Simulation summary

formula, symmetry, method, remark, V/N [A^3/atom], expt.
orthorhombic Ge2PbSr2, "Cmmm, #65", DFT-r2SCAN, -, 29.0, -
monoclinic Sb2SeTe2, "Cm, #8", BEEF-vdW, -, 33.6, "Sb2SeTe2 (R-3m): volume 30.32 Å³/atom (302 K, diffraction)"
orthorhombic AsIn3SSe2, "Pmn2_1, #31", DFT-PBEsol, -, 28.3, -
orthorhombic tungsten diarsenide, "Cmc2_1, #36", DFT-PBEsol, -, 16.8, -
monoclinic HfPd2Si8WZr4, "Cm, #8", DFT-r2SCAN, -, 16.3, -
orthorhombic CsPbSb, "Cmc2_1, #36", DFT-PBEsol, -, 41.8, -
SrCaRuCuO6, R3, DFT-r2SCAN, doubtful, 11.6, -
hexagonal chromium monogermanide, "P6/mmm, #191", DFT-r2SCAN, -, 14.9, -
tetragonal B2GaMn5, "I4/mcm, #140", PET-OMat-S (machine-learned potential), -, 10.4, -
hexagonal Co3FeNi3, "P6_3/m, #176", DFT-r2SCAN, -, 10.7, -
rhombohedral Cu3Si2, "R-3m, #166", MACE-MPA-0 (machine-learned potential), -, 12.7, -
orthorhombic Ir4Ni2Pd3, "Immm, #71", DFT-r2SCAN, -, 13.7, -